Pt3Si in C2/m, -1% biaxial strain in the (100) plane | TM | calculated band-gap energy: 0.0 eV
tetragonal Fe6AlSn in P4/mmm | PBEsol+DMFT | largest persistent d-electron local moment in the paramagnet: 2.399 μ_B | largest instantaneous d-shell magnetic moment: 2.649 μ_B
Cr4AgZnTe8 in F-43m | PET-OMat-S (machine-learned potential) | bulk elastic modulus: 51 GPa
Sn2HfPbO6 in R3 | r²SCAN+rVV10 | enthalpy of formation: -2.0 eV atom⁻¹
TaNbRh6 in P4/mmm, -3% biaxial strain in the (001) plane | AM05 | N(E) within ~0.2 eV of EF: 0.547 states/eV per atom
MnN in I4/mmm | HSE06 | calculated band-gap energy: 0.0 eV
tetragonal UIr2Ge2 in I4/mmm, (001) biaxial strain, ε∥ = +3%, ε⊥ = 0 | PBEsol (remark: not the ground state) | average distance from each atom to its closest neighbor: 2.627 angstrom | shortest center-to-vertex distance in the Ge coordination polyhedron: 2.477 angstrom | longest Ge–neighbour distance in the first coordination sphere: 2.487 angstrom
rhombohedral Te in R-3, at p = 2 GPa | HSE06 | atomic volume: 33 Å³/atom; vs expt.: Te (P3221) at ambient pressure: volume = 33.77 Å³/atom (diffraction)
orthorhombic Mg2TiSiN4 in Pmn21 | TM | enthalpy of formation: -1.2 eV atom⁻¹
Ca2Li2STeF2 in P4mm | B3LYP | calculated Eg (direct): 3.613 eV | median energy of optical transitions: 7.510 eV
monoclinic ScTaCoSi2 in C2/m, biaxial ε∥ = +1%, (010) plane | MACE-MPA-0 (machine-learned potential) | atomic volume: 15 Å³/atom
trigonal Si3GeSn2 in P3m1 | MACE-MPA-0 (machine-learned potential) | atomic volume: 26 Å³/atom
orthorhombic Mo3Co3Ni2 in Pmm2 | AM05 (remark: doubtful: it includes the strain energy of another functional's geometry) | enthalpy of formation: 0.1 eV atom⁻¹
hexagonal Ba4Au4AsPBi2 in P-6m2 | SevenNet-0 (machine-learned potential) (remark: without LO-TO splitting) | top zone-centre optical mode: 138 cm^-1
tetragonal Ba2Ag4InSi3 in P-4m2 | PBEsol | atomic volume: 22 Å³/atom
tetragonal Pd8Ge in I4/mmm | HSE12 | atomic volume: 15 Å³/atom
rhombohedral Ga2SeS in R3m | r²SCAN+D3(BJ) | mh* (harmonic average over directions): 0.398 m₀
monoclinic Ba2SrCaSe3S in C2/m, C2/m chemical order, 50% hetero-pairs | r2SCAN | mh* (harmonic average over directions): 0.555 m₀ | E − E(Pm ordering): 8.747 meV atom⁻¹
monoclinic C2I4O2Pt2 in C2/c, biaxial ε∥ = -2.25%, (001) plane | HSE06+D3(BJ) | calculated band-gap energy: 2.5 eV
orthorhombic SrIrPd in Imma | HSE06 | atomic volume: 20 Å³/atom
orthorhombic Sr2SiS4 in Ama2 | r2SCAN | lattice constant a: 9.779 angstrom | length of lattice vector b: 10.21 angstrom | lattice parameter c: 7.121 angstrom | calculated density: 3.098 g/cc | average distance from each atom to its closest neighbor: 2.346 angstrom; vs expt.: Sr2SiS4 (monoclinic, P21/m): density = 3.23 g/cm³ (X-ray density)
La2Zr2O7 in Fd-3m | r2SCAN | average electron effective mass: 1.09 m₀
LaClAt2 in R3m | rev-vdW-DF2 | VRH shear modulus G: 8.05 GPa | polycrystalline Young's modulus (Hill): 21.35 GPa | elastic stiffness c11: 50.24 GPa | elastic stiffness c12: 33.81 GPa | elastic stiffness c13: 8.46 GPa
tetragonal Am2O2BrCl in P4mm | PBEsol (remark: doubtful) | N(E) within ~0.2 eV of EF: 1.662 states/eV per atom | near-EF spin polarization: 100 %